First-principles data

In experiments on GaAs (F-43m), the band gap is 1.42 eV (zincblende, 300 K, spectroscopic ellipsometry).
Q: What does DFT-PBE give for zinc-blende GaAs (space group F-43m, No. 216) (remark: doubtful: the gap is so narrow that the bands may be crossed or inverted)?
A: The calculated direct band gap is 0.060 eV.

Measurements on NbC (Fm-3m) find a mean surface energy of 2.35 J/m².
Q: What does MEAM (force field) give for the rock-salt NbC(001) surface (space group Fm-3m, No. 225) (17.8 Å thick film)?
A: The surface energy σ is 2.5 J m⁻².

Task: estimate the DFT-PBEsol result for cubic LaAg2 (space group Fd-3m, No. 227).
Answer: unit-cell edge length a 8.089 angstrom, volumetric mass density 8.901 g/cm3, average nearest-neighbor distance 3.024 angstrom and average bond length from Ag to its 6 closest atoms 2.860 angstrom

Q: What does PET-MAD-S 1.6 (machine-learned potential) give for the (010) surface of Pt2GeSi (space group Pmc21) (18.1 Å film)?
A: The surface energy σ is 1.8 J m⁻².

Q: What does PBE+D3(BJ) give for a sheet of In6Se5S (space group Cm) (2 layers) (remark: doubtful)?
A: The IP is 5.7 eV.

Q: What does DFT-PBEsol give for a neutral missing Te atom (next to 4 Bi and 2 Sb) in a sheet of Bi3SbSe3Te3 (20-atom host supercell, chemical potentials taken from the elemental phases)?
A: The E_form is 1.8 eV.

Q: What does SevenNet-l3i5 (machine-learned potential) give for Bi substituting for Hf (site 1 of 2) in orthorhombic Hf3SnO8 (space group Immm, No. 71) (substitution level 1/6)?
A: The substitutional energy is 8.1 eV.

In experiments on Pt (Fm-3m), the volume is 15.09 Å³/atom (diffraction).
Task: estimate the DFT-PBE result for Pt (space group Fm-3m).
Answer: volume 16 Å³ per atom

Task: estimate the AM05 result for Bi substituting for Hg (next to 3 Se and 1 Te) in monoclinic ordered HgS0.2Se0.4Te0.4 (space group Cm, No. 8) (substitution level 1/15).
Answer: calculated HOMO-LUMO gap 0.000 eV

Task: estimate the DFT-PBEsol result for the rhombohedral ordered AlP0.2As0.8(11-20) surface (space group R3m, No. 160) (6.0 Å thick film) (remark: doubtful: it includes the strain energy of another functional's geometry).
Answer: surface energy σ 0.9 J m⁻²

Q: What does MACE-MPA-0 (machine-learned potential) give for monoclinic PtCu5 (space group C2/m, No. 12)?
A: The Voigt–Reuss–Hill shear modulus is 53.17 GPa, the isotropic Young's modulus in the Voigt–Reuss–Hill (VRH) scheme is 142.3 GPa, the isotropic Poisson ratio (VRH) is 0.338, the longitudinal sound speed in the polycrystalline material is 4.423 km s⁻¹, the transverse acoustic velocity vT in polycrystalline form is 2.186 km s⁻¹ and the Debye characteristic temperature from elastic data is 312.7 K.

Measurements on InAs (wurtzite, P63mc) find a band gap of 0.48 eV (nanostructure, 10 K, polarized photocurrent spectroscopy).
Q: What does DFT-HSE06 give for wurtzite InAs (space group P63mc)?
A: The calculated direct band gap is 0.215 eV.

Task: estimate the DFT-r2SCAN result for rhombohedral SnSb2S2Te2 (space group R-3m, No. 166).
Answer: mean density of states in a window of roughly ±0.2 eV centred on EF 0.142 states/eV per atom

Q: What does revTPSS give for cubic Ta3Pb (space group Pm-3n, No. 223) (remark: doubtful)?
A: The mean density of states in a window of roughly ±0.4 eV centred on EF is 0.874 states/eV per atom.

Q: What does MACE-MPA-0 (machine-learned potential) give for neutral interstitial Al in trigonal Al3As2Sb (space group P3m1, No. 156) (24-atom host supercell, chemical potentials taken from the elemental phases)?
A: The E_form is 1.7 eV.

Q: What does DFT-r2SCAN give for Y substituting for Zr (site 1 of 2) in a sheet of HfZr2TaS8 (1 in 4)?
A: The E_vac − EF is 5.3 eV.

Q: What does SevenNet-0 (machine-learned potential) give for tetragonal BaCd11 (space group I4_1/amd, No. 141)?
A: The C44 is 7.15 GPa and the isotropic Poisson ratio (VRH) is 0.426.

Q: What does DFT-PBE give for the FeB-type TiSi(100) surface (space group Pnma, No. 62) (9.7 Å thick film)?
A: The E_vac − EF is 3.0 eV.

Task: estimate the MS2 result for the NiAs-type VP(10-10) surface (13.6 Å thick film).
Answer: mean density of states in a window of roughly ±0.2 eV centred on EF 0.829 states/eV per atom

Task: estimate the DFT-r2SCAN result for the hexagonal ordered Hf0.5Zr0.5(11-20) surface (space group P-6m2, No. 187) (6.3 Å thick film).
Answer: E_vac − EF 3.0 eV

Task: estimate the rev-vdW-DF2 result for a sheet of FeC2N2Te2 (space group C2/m) (2 layers) (remark: doubtful).
Answer: conduction band minimum below the vacuum level 3.8 eV

Q: What does DFT-PBEsol give for the rhombohedral GeSb2Te4(10-11) surface (space group R-3m, No. 166) (7.3 Å thick film)?
A: The average nearest-neighbor distance is 2.819 angstrom, the z_max − z_min of the slab's atomic positions is 7.386 angstrom and the shortest interatomic distance is 2.708 angstrom.

Q: What does HSE06@PBE give for the rhombohedral MgSiN2(11-20) surface (space group R3m, No. 160) (9.2 Å thick film)?
A: The conduction band minimum below the vacuum level is 2.7 eV.

Task: estimate the DFT-PBEsol result for the trigonal TiNbN2(11-20) surface (space group P3m1, No. 156) (6.4 Å thick film).
Answer: mean density of states in a window of roughly ±0.2 eV centred on EF 0.597 states/eV per atom